According to optB88-vdW, chalcopyrite AgAlS2 (I-42d) has a mean atomic volume of 21.5 A^3/atom. Experiment gives it a volume of 20.80 Å³/atom (diffraction).
At the revTPSS level, grossite (CaAl4O7) shows a mean atomic volume of 12.6 A^3/atom. In the lab, it shows a volume of 12.43 Å³/atom (diffraction).
At the optB86b-vdW level, orthorhombic K2SO4 shows a mean atomic volume of 15.3 A^3/atom. In experiments on it, the volume is 15.50 Å³/atom (diffraction).
At the r2SCAN-L level, AlB2-type NbB2 (P6/mmm) shows a mean atomic volume of 9.3 A^3/atom.
According to rev-vdW-DF2, otavite (CdCO3) (R-3c) has a mean atomic volume of 11.6 A^3/atom. When it is measured, the volume is 11.39 Å³/atom (diffraction).
At the DFT (PBEsol) level, monoclinic Se3 Zr1 (P21/m) shows a mean atomic volume of 23.4 A^3/atom. In experiments on it, the volume is 23.89 Å³/atom (diffraction).
At the HSE06 hybrid DFT level, monoclinic O29 W10 (P2/m) shows a mean atomic volume of 13.7 A^3/atom. Experimentally, O29 W10 (P2/m) has a volume of 13.67 Å³/atom (diffraction).
According to r2SCAN+rVV10, orthorhombic Ba1 Gd2 O5 Zn1 (Pnma) has a mean atomic volume of 14.1 A^3/atom. As measured, Ba1 Gd2 O5 Zn1 (Pnma) has a volume of 14.34 Å³/atom (diffraction).